DFT results

Within GGA-PBEsol, a (110) slab of PtNiSi2 (space group P4mm) (d_slab = 6.9 Å) is found to have a surface energy of 1.00 J/m².
Within r²SCAN, a (010) slab of CoPtSi2 (space group Pmc21) (d_slab = 11.8 Å) is found to have a surface energy of 2.23 J/m².
Within HSE06@PBE, Ag2InAlSe4 (space group I-4) is found to have a computed smallest direct gap of 1.466 eV.
HfSi2N4 (space group R3m) was studied in PET-MAD-S 1.6 (machine-learned potential), where its formation energy equals -1.12 eV per atom.
A (10-10) surface slab of ZnO (about 14 Å thick, with nickel in place of the outermost zinc) was studied in r²SCAN, where its computed band gap equals 1.10 eV.
Within optB86b-vdW, WMoIn2As2 (space group C2/m) (remark: doubtful: it includes the strain energy of another functional's geometry) is found to have a formation energy of 0.26 eV per atom.
Within PET-OMat-S (machine-learned potential), a neutral Si-on-Co antisite in CoNi2Si6 (space group P-3m1) (36-atom cell, from the pure elements) is found to have a formation energy of 3.85 eV.
The (11-20) surface of wurtzite CdTe (space group P63mc) (7.0 Å film) was studied in GGA-PBE, where its electron affinity equals 3.73 eV. In the lab, CdTe (F-43m) shows an electron affinity of 4.28 eV.
Within r²SCAN, LaFeSi (space group P4/nmm) is found to have a density of states within about 0.4 eV of the Fermi level of 0.768 states/eV per atom.
Sr4Zr3TiO12 (space group Im-3m) was studied in LDA, where its computed band gap equals 2.58 eV.
Within GGA-PBE, the point defect Cu_i^{×} in Lu2TaNbO8 (space group P2) (periodic cell with 24 atoms) is found to have a computed widest gap near the Fermi level of 1.844 eV and a computed gap between filled and empty levels of 0.000 eV.
Within RPBE, Sn substituting for In (site 1 of 2) in In2Ga2AlAs5 (space group Cm) (1 in 6) is found to have a computed widest gap near the Fermi level of 0.204 eV and a computed gap between filled and empty levels of 0.000 eV.
Within MACE-MPA-0 (machine-learned potential), Ag3O4 (space group P21/c) is found to have a formation energy of -0.16 eV per atom.
The point defect Sn_Al in fluorite-type Al2Cu (1 of 16 replaced) was studied in SevenNet-0 (machine-learned potential), where its substitution energy equals 0.56 eV.
The (100) surface of TaNbN (space group P4/nmm) (6.2 Å film) was studied in GGA-PBEsol, where its work function equals 3.70 eV.
Within GGA-PBEsol, a (100) slab of VMoGe4 (space group P21/m) (d_slab = 18.9 Å) is found to have a computed band gap of 0.00 eV.
Within LDA, LaScYSbO6 (space group R3) (remark: doubtful) is found to have an electron effective mass of 1.97 electron masses.
Within GGA-PBEsol, Hf2PtNiSn2 (space group R3m) is found to have a bulk modulus of 147 GPa.
IrPt3GeSi3 (space group Pm) was studied in revPBE, where its density of states within about 0.4 eV of the Fermi level equals 0.244 states/eV per atom.
Within GGA-PBE, rock-salt AlN is found to have a shear modulus (Hill average) of 213.4 GPa, a Young's modulus (Hill average) of 498.7 GPa, an elastic constant C11 of 419.5 GPa, an elastic constant C12 of 166.4 GPa, an elastic constant C44 of 302.8 GPa and a Poisson's ratio (Hill average) of 0.169. When AlN (P63mc) is measured, the shear modulus is 130 GPa and the Young's modulus is 320 GPa (295 K, ultrasonic pulse-echo overlap). When AlN (wurtzite, P63mc) is measured, the Poisson's ratio is 0.23 (ceramic).
Within r²SCAN, zinc-blende Si0.5Ge0.5 is found to have a bulk modulus of 85 GPa.
A (001) slab of W2MoSi6 (space group C222) (d_slab = 19.8 Å) was studied in GGA-PBEsol, where its work function equals 4.35 eV.
A neutral S vacancy (site 3 of 4) in Sn4S5Se2Te (space group Cm) (24-atom cell, from the pure elements) was studied in r2SCAN+D3(BJ)-ATM (remark: doubtful: it includes the strain energy of another functional's geometry), where its formation energy equals 1.60 eV.
Within GGA-PBE, a (0001) slab of omega-phase Ti (d_slab = 9.3 Å) is found to have a surface energy of 1.87 J/m². Experimentally, Ti (phase not stated) has a mean surface energy of 1.7 J/m² (high temperature, printed temperature unit doubtful).